First-principles data

compound; symmetry; case; method; remark; result; measured
SnZnCu2TeSe3; No. 1; (101) slab; r2SCAN+rVV10; -; E_surf 0.56 J/m2; -
epsilon-indium(II) selenide; No. 187; -; r2SCAN+rVV10; -; "E_exf 15.4 meV/Å²; monolayer ionization potential 6.266 eV; net magnetic moment per unit area of a freestanding monolayer 0 μB per nm²; calculated monolayer Eg,dir − Eg 0.07 eV; calculated bulk-to-monolayer band-gap widening 1.26 eV"; -
Nb4TaC4; No. 87; -; r2SCAN; -; magnetization M 0.00 Bohr magnetons per atom; -
HfY2N3; No. 71; (103) slab; r2SCAN; -; work function Φ 1.57 eV; -
CoHo6Te2; No. 38; (011) slab; r2SCAN; -; work function Φ 3.02 eV; -
normal spinel manganese gallium oxide; -; -; HSE06; without LO-TO splitting; highest optical phonon frequency at Γ 713 cm⁻¹; -
La2SrSe4; No. 122; -; r2SCAN; -; heat of formation -2.36 eV/atom; -
Nb5Ge; No. 65; (010) slab; the study of adsorption in BEEF-vdW (on RPBE's structures); -; BEEF-vdW error estimate for E_ads(H) 0.06 eV; -
CdMg4Se5; No. 156; -; HSE06; -; calculated Eg 2.62 eV; -
yttrium tritelluride (YTe3); No. 63; -; vdW-DF3-opt2; -; heat of formation -0.96 eV/atom; -
Ti5Fe11O24; No. 1; -; r2SCAN+U; -; heat of formation -2.24 eV/atom; -
TaSr2Na3O6; No. 70; -; r2SCAN; -; "G-modulus 40 GPa; Young's modulus (Y) 101 GPa"; -
Zn3CdSr2; No. 8; -; r2SCAN; -; volume 24.8 Å^3/atom; -
BiZr3Te; No. 129; -; r2SCAN+rVV10; -; heat of formation -0.56 eV/atom; -
In2ZnCu2S5; No. 20; (101) slab; r2SCAN; -; VBM depth below vacuum 5.26 eV; -
Sn2SiS6; No. 72; (011) slab; r2SCAN+rVV10; the crystal distorts in a learned potential; "E_vac − E_CBM (semilocal DFT) 4.56 eV; semi-local DFT ionization potential (IP) 6.55 eV"; -
IrLa4Te3; No. 65; -; r2SCAN+rVV10; -; "elongation of the equilibrium crystal shape 1.04; flatness of the minimum-surface-energy crystal shape 1.001; Wulff area fraction of the main facet family 63 %; average surface energy of the equilibrium crystal shape 0.67 J/m2; formation energy at a particle size of 5 nm -1.367 eV/atom; equilibrium crystal shape (ECS) sphericity Ψ 0.84"; -
PrYMg4; F-43m; -; r2SCAN; -; volume 26.8 Å^3/atom; -
tetragonal silicon(IV) sulfide; -; -; r2SCAN; -; volume 22.4 Å^3/atom; volume 21.34 Å³/atom (diffraction)
anti-Ruddlesden–Popper Bi2Ca4O; -; -; G₀W₀@r2SCAN; -; calculated minimum direct gap minus fundamental gap from G0W0, excluding exciton binding 0.25 eV; -
Zr5HfSi4; No. 83; -; r2SCAN; -; bulk modulus B 140 GPa; -
Th3P2Te; No. 164; -; r2SCAN; -; "G-modulus 41 GPa; Young's modulus (Y) 108 GPa"; -
SnZnMgO4; No. 91; element: O; r2SCAN; -; surface V_O formation energy 2.97 eV; -
Cu6ZnO8; Fm-3m; -; r2SCAN; -; "density ρ 5.22 g cm⁻³; E_hull (compound itself excluded from the hull) 46 meV per atom; cohesive energy 3.97 eV/atom; density of states at the Fermi level 0.20 per eV per atom"; -
ScTbS3; No. 62; -; r2SCAN; -; "G-modulus 39 GPa; Young's modulus (Y) 101 GPa"; -
HgMgSeS; No. 160; interstitial Zn atom; the study of a defect (r2SCAN+rVV10, against HSE06's band edges); -; "defect formation energy at mid-gap under the most favorable growth conditions 1.02 eV; midgap interstitial formation energy E_form relative to the elemental phase -0.13 eV"; -
AlGaAsP; No. 24; face: (1 0 2); a search for surface states (r2SCAN); -; "calculated part of the energy gap Eg taken up by surface states 0.43 eV; calculated band gap narrowing due to occupied surface states 0.00 eV; calculated intrusion of empty surface bands into the bulk gap 0.43 eV"; -
AgAsS; No. 62; -; r2SCAN; -; energy cost of the most favourable interchange of two atoms of different species 2.09 eV; -
InY3O6; No. 148; -; r2SCAN+U ΔSCF, scaled to measurement; -; estimated E_abs (Ce³⁺, lowest 4f→5d) 3.20 eV; -
Ba7Ca(O2)8; Cm; -; PBEsol; -; magnetization M 0.00 Bohr magnetons per atom; -
Bi4Sr3; No. 63; -; r2SCAN; -; "G-modulus 16 GPa; Young's modulus (Y) 42 GPa"; -
Ca2Ga3; Fdd2; interstitial B; r2SCAN; sensitive to the k-mesh; Eb of one added B atom -1.51 eV; -